Simulation summary

## In6P5As in Cm
GFN1-xTB (tight binding) results
bulk modulus: 52 GPa

## ordered TaW₀.₅Mo₀.₅C₂ in Amm2, +1.5% biaxial strain in the (010) plane
r2SCAN results
density of states within about 0.2 eV of the Fermi level: 0.596 states/eV per atom
mean in-plane stress, positive in tension: 10.55 GPa

## germanium carbide in P3m1, -4.5% biaxial strain in the (0001) plane, other dimensions held
r2SCAN results
mean distance to the nearest neighbour: 1.909 Å
shortest distance from Ge to its first shell of neighbours: 1.908 Å
longest distance from Ge to its first shell of neighbours: 1.954 Å

## Al8Te2Se3S3 in Cm
mBJ results
hole mass (harmonic mean over directions): 0.467 m_e

## GaSbSe₃ in R3m, at 8 GPa
TPSS results
density of states within about 0.2 eV of the Fermi level: 0.511 states/eV per atom

## carbon in R3̄
PBE results
calculated band gap: 3.63 eV
measured: C (phase not stated): band gap 5.47 eV (indirect)

## Zn₃InAlO₆ in R3m, +1% biaxial strain in the (0001) plane
r2SCAN results
energy relative to the unstrained cell: 1.845 meV/atom
mean in-plane stress, positive in tension: 2.673 GPa

## HfSi4C5 in R3m
PBE results
hole mass (harmonic mean over directions): 0.785 m_e

## ordered HfS₀.₅Se₁.₅ in P3̄m1, +1% biaxial strain in the (0001) plane
PBE+D3(BJ) results
energy relative to the unstrained cell: 2.037 meV/atom
mean in-plane stress, positive in tension: 1.429 GPa

## titanium monosulfide in P6₃/mmc, +0.5% uniaxial strain along [0001]
PBEsol results
density of states within about 0.2 eV of the Fermi level: 0.591 states/eV per atom
mean Fermi velocity: 2.694 10⁵ m/s

## WSTe in P-3m1, -0.75% biaxial strain in the (0001) plane
r²SCAN+rVV10 results
calculated band gap: 0.32 eV

## Lu₂YSc₃O₉ in P3m1, -1.5% biaxial strain in the (0001) plane
AM05 results
mean electron mass: 1.33 m_e

## RbAsTe2 in P4/mbm, on the lattice of KAsTe2
LDA results
density of states within about 0.2 eV of the Fermi level: 0.664 states/eV per atom

## TiTaAl₆ in Cmmm
PET-MAD-S 1.6 (machine-learned potential) results
shear modulus (Hill average): 98.97 GPa
Young's modulus (Hill average): 229.3 GPa
Poisson's ratio (Hill average): 0.158
longitudinal speed of sound in a polycrystal: 6.848 km/s
transverse speed of sound in a polycrystal: 4.363 km/s
elastic Debye temperature: 571.5 K

## TaSnSe₄ in P2/m, +1.5% uniaxial strain along [001]
r2SCAN results
density of states at the Fermi level: 0.472 states/eV per atom

## SnSi2Ge3 in Imm2, +1.2% biaxial strain in the (001) plane
PBEsol results
lattice constant a: 4.091 Å
lattice constant b: 12.26 Å
lattice constant c: 5.668 Å
density: 4.588 g/cm³
mean distance to the nearest neighbour: 2.440 Å
shortest distance from Sn to its first shell of neighbours: 2.602 Å

## VFeBr6, sheet
r2SCAN results
net moment: 0.38 μB/atom

## AuCu₅Sn₆ in P3̄m1, +1.5% uniaxial strain along [0001], other dimensions held
r2SCAN results
mean distance to the nearest neighbour: 2.639 Å
shortest distance from Au to its first shell of neighbours: 2.732 Å
longest distance from Au to its first shell of neighbours: 2.837 Å

## lithium thioantimonate in I4̄3m
rSCAN results
energy of formation: -0.86 eV/atom

## K₂YAgBr₆ in Fm3̄m
PBE results
volume: 35.7 Å³/atom

## Ta₃Nb₃AsP₅ in Cm
PET-MAD-S 1.6 (machine-learned potential) results
energy of formation: -1.00 eV/atom

## TaNbP2 in Pmm2, -1% uniaxial strain along [100]
LDA results
volume: 15.3 Å³/atom

## cadmium selenide in P6₃/mmc, on the lattice of CdS
PET-OMAD-S (machine-learned potential) results
bulk modulus: 120 GPa
measured: unstrained CdSe (wurtzite, P63mc): bulk modulus 53 GPa

## C40 chromium disilicide
PBE results
volume: 11.9 Å³/atom
measured: volume 12.02 Å³/atom (diffraction)

## silver copper sulfide in Cmcm, at 20 GPa
PET-OMat-S (machine-learned potential) results
volume: 13.9 Å³/atom
measured: AgCuS (Cmcm) at ambient pressure: volume 18.00 Å³/atom (diffraction)

## Ge₁₁C₃ in Cm
PET-OMAD-S (machine-learned potential) results
remark: without LO-TO splitting
top optical phonon: 620 cm-1

## Sn₃Se₄S₂, free-standing 2D crystal, +1% uniaxial strain in its plane, at right angles to a shortest lattice vector
r2SCAN results
electron affinity: 5.28 eV

## HfWO₄ in Pc, -1.5% biaxial strain in the (100) plane
PBE results
volume: 11.5 Å³/atom

## NaIO2H2 in Cmcm
SevenNet-0 (machine-learned potential) results
remark: doubtful: it relaxed to a cell whose proportions differ from the given one's by over 8%; without LO-TO splitting
top optical phonon: 1638 cm-1

## ordered Ga₀.₇₅Al₀.₂₅N in P3m1
PBEsol+D3 results
mean electron mass: 0.20 m_e

## ordered Sn₀.₇₅Ge₀.₂₅Se in P4/mmm
PET-OMAD-S (machine-learned potential) results
energy of formation: -0.38 eV/atom

## chalcopyrite ZnSiAs2 in I-42d, -1% biaxial strain in the (100) plane
PBEsol results
calculated band gap: 0.93 eV
measured: unstrained ZnSiAs2 (chalcopyrite, I-42d): band gap 1.7 eV (298 K)